GFN1-xTB (tight binding) gives Al4P3As (#38) a bulk modulus B of 70 GPa.
DFT-LDA predicts that rocksalt GeS has a bulk modulus B of 78 GPa. As measured, GeS (alpha-SnS type, Pnma) has a bulk modulus of 40.7 GPa.
GGA-PBEsol gives Ga3PAs2 (#44) a bulk modulus B of 74 GPa.
PET-OMat-S+D3(BJ) (machine-learned potential) predicts that Li2CdSnS4 (#121) has a bulk modulus B of 43 GPa.
rev-vdW-DF2 predicts that YSc2N3 (#71) has a bulk modulus B of 189 GPa.
r2SCAN meta-GGA gives Sc3InN4 (#12) a bulk modulus B of 205 GPa.
r2SCAN meta-GGA gives rocksalt TiC (remark: doubtful) a bulk modulus B of 262 GPa. When it is measured, the bulk modulus is 242.2 GPa (rock-salt).
PET-MAD-S 1.6 (machine-learned potential) predicts that In6GaP2As5 (#160) has a bulk modulus B of 59 GPa.
MACE-MPA-0 (machine-learned potential) gives Ti2HfCN2 (#156) a bulk modulus B of 274 GPa.
r2SCAN meta-GGA gives TaP (#225) a bulk modulus B of 192 GPa. Experimentally, TaP (I41md) has a bulk modulus of 225 GPa (synchrotron XRD in a diamond anvil cell).
GGA-PBE gives PbSn3S4 (R-3m) a bulk modulus B of 53 GPa.
GGA-PBEsol gives Na2BiNbO6 (R3) a bulk modulus B of 126 GPa.
PET-OMat-S (machine-learned potential) predicts that Pt2GeNi (#31) has a bulk modulus B of 172 GPa.
GGA-PBE predicts that CsCl-type MnRh has a bulk modulus B of 186 GPa.
SevenNet-l3i5 (machine-learned potential) predicts that Sc2InGaO6 (#146) has a bulk modulus B of 168 GPa.
PET-MAD-S 1.6 (machine-learned potential) gives Y2Al5N7 (#166) a bulk modulus B of 214 GPa.